First-principles data

According to GW (G0W0 from PBE), trigonal GaAl2N3 in P3m1, trigonal has a calculated minimum direct band gap of 4.420 eV. In the lab, GaAl2N3 (alloy, P63mc) shows a band gap of 4.87 eV (film, optical transmittance and reflectance).
According to PBE0@PBE, monoclinic InAl3P4 in Pm, monoclinic has a calculated minimum direct band gap of 3.151 eV.
At the r2SCAN meta-GGA level, trigonal Al3PAs2 in P3m1, trigonal shows a calculated minimum direct band gap of 2.731 eV.
At the HSE06@PBE level, GeSi2N4 in P21/m (+3% biaxial strain in the (001) plane) shows a calculated minimum direct band gap of 5.070 eV.
According to HSE06@PBE, monoclinic Ga2AlPAs2 in C2, monoclinic (+0.75% biaxial strain in the (001) plane) has a calculated minimum direct band gap of 1.968 eV.
According to PW91, a sheet of SnMgO2 (+1.5% uniaxial strain along a shortest lattice vector) has a calculated minimum direct band gap of 3.099 eV.
At the HSE06 hybrid DFT level, trigonal InGaAs2 in P3m1, trigonal shows a calculated minimum direct band gap of 0.530 eV. In experiments on Ga0.5In0.5As (alloy, F-43m), the band gap is 0.72 eV (polycrystal, 300 K, direct, n = 5e16 to 2.5e18 cm-3, photoconductivity).
At the DFT (PBEsol) level, rhombohedral MgZnSn2O6 in R3, rhombohedral (at 4 GPa) shows a calculated minimum direct band gap of 2.141 eV.
At the HSEsol level, trigonal In3AlN4 in P3m1, trigonal shows a calculated minimum direct band gap of 1.122 eV.
At the TPSS level, tetragonal CaSrSn2O6 in P4/mmm, tetragonal shows a calculated minimum direct band gap of 2.774 eV.
According to GW (G0W0 from PBE), trigonal MgZnO2 in P3m1, trigonal (at 4 GPa) has a calculated minimum direct band gap of 3.570 eV. When MgZnO2 (alloy, P63mc) is measured, the band gap is 4.5 eV (film).
At the HSE06@PBE level, rhombohedral InGaN2 in R-3m, rhombohedral (at 4 GPa) shows a calculated minimum direct band gap of 1.803 eV. When In0.5Ga0.5N (alloy, wurtzite, P63mc) is measured, the band gap is 1.75 eV (film, 295 K, optical absorption).
According to HSE06@PBE, zinc-blende SiGe (at 4 GPa) has a calculated minimum direct band gap of 3.279 eV.
At the DFT (PBEsol) level, tetragonal HZO in P-4m2, tetragonal (+2.4% uniaxial strain along [001]) shows a calculated minimum direct band gap of 4.364 eV.
At the r2SCANh level, rhombohedral In2GaAlP4 in R3m, rhombohedral (at 1 GPa) shows a calculated minimum direct band gap of 1.825 eV.
According to HSE06@PBE, tetragonal Li12TeMoN8 in P-4m2, tetragonal has a calculated minimum direct band gap of 3.930 eV.